Calculated properties

| Compound | Symmetry | Method | Result | expt. |
|---|---|---|---|---|
| HfTaReNi | #216 | DFT (r2SCAN) | formation energy -0.3 eV/atom | - |
| Sr3YbLu8O16 | #6 | hybrid DFT (HSE06) | calculated least direct gap 2.32 eV; density 8.95 g/cm³ | - |
| TiO2 | P6222 | DFT (PBE) | formation energy -3.0 eV/atom | TiO2 (phase not stated): formation enthalpy = -944.7 kJ/mol (298 K) |
| tetragonal perovskite SrCrO3 | - | r2SCAN+U | largest atomic moment 1.62 μB; magnetisation 0.00 T; lead of parallel spins over the best other order -62 meV per magnetic atom | ordered moment = 0.8 μB (tetragonal perovskite, for Cr, minority tetragonal phase) |
| Co3F10 | #2 | r2SCAN+U | largest atomic moment 3.09 μB; magnetisation 0.21 T; lead of parallel spins over the best other order -88 meV per magnetic atom | - |
| Pb2ZnF6 | #164 | hybrid DFT (HSE06) | calculated band gap 5.6 eV | - |
| alpha-CeAl3 | - | DFT (PBE) | formation energy -0.4 eV/atom | - |
| FeF2 | C2/m | r2SCAN+U+rVV10 | volume 12 Å³/atom | FeF2 (P42/mnm): volume = 12.16 Å³/atom (diffraction) |
| SrNi3O6 | C2/m | r2SCAN+rVV10 | largest atomic moment 1.60 μB; magnetisation 0.00 T; lead of parallel spins over the best other order -7.7 meV per magnetic atom | - |
| Sr5CuF12 | #12 | DFT (r2SCAN) | formation energy -3.8 eV/atom | - |
| RbNaSe | P4/nmm | hybrid DFT (HSE06) | calculated band gap 3.0 eV | - |
| Pb3Cd4Te2I10 | #164 | r2SCAN+rVV10 | share of Pb s in the valence edge 22 % | - |